Calculated properties

Formula & Symmetry & System & Theory & Remark & Result & measured \\
\hline
Ag3Mg5 & Amm2 & - & GGA-PBEsol & - & calculated density 4.891 g cm⁻³; average nearest-neighbour interatomic distance 2.816 angstrom; lattice constant a 3.480 angstrom; lattice parameter b 6.655 angstrom; lattice parameter c 13.05 angstrom; mean bond length between the Mg site and its 12 nearest neighbours 3.063 angstrom & - \\
FeSi-type cobalt monosilicide & - & - & GFN1-xTB (tight binding) & without LO-TO splitting & highest-frequency Γ mode without LO–TO splitting 412 cm-1 & highest zone-centre phonon 423.4 cm⁻¹ (B20 cubic, single crystal, 40 K, inelastic neutron scattering) \\
RuNiAl2 & P4/mmm & - & DFT-LDA & - & V/N 12.3 Å^3/atom & - \\
cubic strontium stannate & - & - & revTPSS & doubtful & harmonic mean of the directional hole effective masses 0.996 mₑ & - \\
Cr4ZnSiC2 & P-6m2 & under biaxial strain of +1.6% in the (0001) plane, other dimensions fixed & r²SCAN & - & calculated bandgap energy 0.00 eV & - \\
Si2CO6 & C2 & - & MACE-MPA-0 (machine-learned potential) & - & bulk modulus 90 GPa & - \\
ordered Mg0.2Zn0.8O & I-4m2 & -1.5% (100) biaxial strain & GGA-PBE & - & effective mass of electrons 0.19 mₑ & - \\
ScNbO4 & P-4m2 & - & GGA-PBEsol & - & lowest zone-center optical phonon frequency (negative if imaginary) -139.8 cm-1; direction-averaged optical dielectric constant 6.862; zero-frequency electronic refractive index (directional average) 2.620; birefringence (ne − no) -0.401 & - \\